Calculated properties

Compound; Space group; Functional; Remark; Result; lab value
HfTiAu4; P4/mmm, tetragonal; DFT (r2SCAN); -; "Ti-projected spin moment magnitude from a calculation with spin-orbit coupling 0.65 μ_B; total m_s (with SOC) 0.70 μB per formula unit"; -
YClF2; Cmcm, orthorhombic; DFT (r2SCAN); -; E_form -3.86 eV per atom; -
KCO2N6; P-1, triclinic; hybrid DFT (HSE06); -; theoretical E_gap 4.24 eV; -
ZrZnInGa; Pmmm, orthorhombic; DFT (r2SCAN); -; "real part of the dielectric function at 633 nm 17; imaginary part of the dielectric constant at a wavelength of 633 nm 30"; -
BaCuBr3; P21/c, monoclinic; r2SCAN+rVV10; -; "distance to the convex hull 23 meV per atom; E_coh per atom 3.81 eV per atom; D_calc 4.97 g/cm³"; -
Ra3MgTa2O9; P-3m1; DFT (r2SCAN); -; E_form -3.21 eV per atom; -
Y3Mg3Ag2Al; P-62m, hexagonal; DFT (r2SCAN); -; "nearest-neighbour Mg–Al distance 2.82 Å; nearest-neighbour Mg–Ag distance 2.95 Å; nearest-neighbour Y–Ag distance 3.12 Å"; -
Mn2FeAlO6; P1, triclinic; r2SCAN+U; -; "nearest-neighbour Al–O distance 1.86 Å; nearest-neighbour Mn–O distance 1.89 Å; nearest-neighbour Fe–O distance 1.94 Å"; -
CeRhSb; Pnma; DFT (r2SCAN); -; "5d-projected local density of states at the Fermi level per eV per cerium atom 0.40; 4f-projected local density of states at the Fermi level per eV per cerium atom 1.52; 4d-projected local density of states at the Fermi level per eV per rhodium atom 0.52; 5s-projected local density of states at the Fermi level per eV per antimony atom 0.020; 5p-projected local density of states at the Fermi level per eV per antimony atom 0.37"; -
Ca2PdPtZn; Imm2, orthorhombic; DFT (r2SCAN); -; "modulus of rigidity 33.0 GPa; Young's modulus of elasticity 86.7 GPa; Poisson's ratio ν 0.31; D_calc 7.07 g/cm³; hydrostatic bulk modulus 75.8 GPa; universal anisotropic index 0.42"; -
Ag2PSe4; Cmcm, orthorhombic; DFT (r2SCAN); -; "wavelength of the dip in reflectivity 730 nm; R at the reflectance dip 15 %"; -
neodymium sesquisulfide; Pnma, orthorhombic; DFT (r2SCAN); 4f levels left out; "pressure derivative of the band gap -31.1 meV/GPa; theoretical volume deformation potential of the band gap a_V 2.48 eV; theoretical volume deformation potential of the minimum direct band gap 2.48 eV; hydrostatic bulk modulus 79.6 GPa"; -
CsRbTl2I8; I-4, tetragonal; r2SCAN+rVV10; -; "occupation n_5p per Cs atom 6.0; VBM-referenced center of mass of the occupied Cs 5p partial DOS -7.14 eV; occupation n_4p per Rb atom 6.0; VBM-referenced center of mass of the occupied Rb 4p partial DOS -9.90 eV; occupation n_6s per Tl atom 1.3; VBM-referenced center of mass of the occupied Tl 6s partial DOS -6.00 eV"; -
C4H9ClN2; C2/c, monoclinic; r2SCAN+rVV10; -; "hole effective mass m_h* at 3° from the (100) normal 12 m_0; hole effective mass at 3 degrees from the crystallographic c direction 13 m_0; hole eff. mass (b direction) 14 m_0"; -
CoSn4; Ccce, orthorhombic; DFT (r2SCAN); -; "occupation n_3d per Co atom 8.1; centre of gravity of the occupied Co 3d states with respect to the Fermi energy -1.63 eV; occupation n_5s per Sn atom 1.5; centre of gravity of the occupied Sn 5s states with respect to the Fermi energy -7.17 eV; occupation n_5p per Sn atom 2.5; centre of gravity of the occupied Sn 5p states with respect to the Fermi energy -3.51 eV"; -
Cu3Mg(OH)6Cl2; P-3m1, trigonal; r2SCAN+U+rVV10; -; "occupation n_3d per Cu atom 9.2; VBM-referenced center of mass of the occupied Cu 3d partial DOS -3.42 eV; occupation n_2p per O atom 5.2; VBM-referenced center of mass of the occupied O 2p partial DOS -4.03 eV; occupation n_1s per H atom 0.3; VBM-referenced center of mass of the occupied H 1s partial DOS -6.43 eV"; -
ZrNbMo2; P4/mmm, tetragonal; DFT (r2SCAN); -; DOS at the Fermi level 1.07 per eV per atom; -
C6H14O; C2/m; r2SCAN+rVV10; -; V/N 7.6 Å^3/atom; volume 8.32 Å³/atom (123 K, diffraction)
PtAgIn4; P4/mmm; DFT (r2SCAN); -; "principal EFG component V_zz at the Ag site -0.71 ×10²¹ V/m²; Ag-site field-gradient asymmetry parameter 0.00; principal EFG component V_zz at the In site -5.17 ×10²¹ V/m²; In-site field-gradient asymmetry parameter 0.96; magnitude of the In quadrupole coupling constant 96.4 MHz; highest NQR transition frequency for In 14.8 MHz"; -
TlAg2AlSe4; I-4, tetragonal; r2SCAN+rVV10; -; "occupation n_6s per Tl atom 1.3; VBM-referenced center of mass of the occupied Tl 6s partial DOS -6.50 eV; occupation n_6p per Tl atom 1.5; occupation n_4d per Ag atom 9.9; VBM-referenced center of mass of the occupied Ag 4d partial DOS -3.13 eV; occupation n_3p per Al atom 1.7"; -
Y6AuZn2; Immm, orthorhombic; DFT (r2SCAN); -; "free-carrier plasma frequency 1.57 eV; Fermi-surface rms average of v_F 1.69 ×10⁵ m/s; product of resistivity and mean free path 36.8 ×10⁻¹⁶ Ω m²; minimum plasma energy ħω_p 1.43 eV; maximum plasma frequency 1.77 eV; ρλ product along the best axis 30.5 ×10⁻¹⁶ Ω m²"; -
Ti5RhZn4; P4/mmm, tetragonal; DFT (r2SCAN); -; bulk modulus B_0 133 GPa; -
rock-salt thulium phosphide; -; DFT (r2SCAN); -; "absorptive part of the interband relative permittivity at 0.5 eV 1.1; absorptive part of the interband relative permittivity at 0.75 eV 0.42; absorptive part of the interband relative permittivity at 1 eV 6.2; absorptive part of the interband relative permittivity at 1.25 eV 10; absorptive part of the interband relative permittivity at 1.5 eV 11; absorptive part of the interband relative permittivity at 2 eV 10"; -
Bi(BF4)3; P63/m, hexagonal; DFT (r2SCAN); -; "principal EFG component V_zz at the Bi site -5.34 ×10²¹ V/m²; Bi-site field-gradient asymmetry parameter 0.00; magnitude of the Bi quadrupole coupling constant 54.5 MHz; highest NQR transition frequency for Bi 9.08 MHz; principal EFG component V_zz at the B site -1.15 ×10²¹ V/m²; B-site field-gradient asymmetry parameter 0.02"; -